According to LDA (VWN), a free-standing 2D crystal of 1T-tin diselenide (space group P-3m1, trigonal) (1-layer) has a calculated band gap of 0.64 eV. Experiment gives bulk SnSe2 (1T layered hexagonal (trigonal), P-3m1) a band gap of 1.0 eV (optical absorption). According to HSE06@PBE, orthorhombic lithium thiogallate (010) (slab thickness = 7.9 Å) has a calculated band gap of 4.03 eV. When bulk LiGaS2 (Pna21) is measured, the band gap is 3.93 eV (300 K, optical absorption). According to PBE0@PBE, Zn3S2Se (100) (space group Imm2, orthorhombic) (slab thickness = 3.9 Å) has a calculated band gap of 4.60 eV. At the HSE06+D3(BJ) level, aluminum nitride (AlN) shows a calculated band gap of 5.49 eV. Experimentally, it has a band gap of 6.2 eV (wurtzite, 298 K).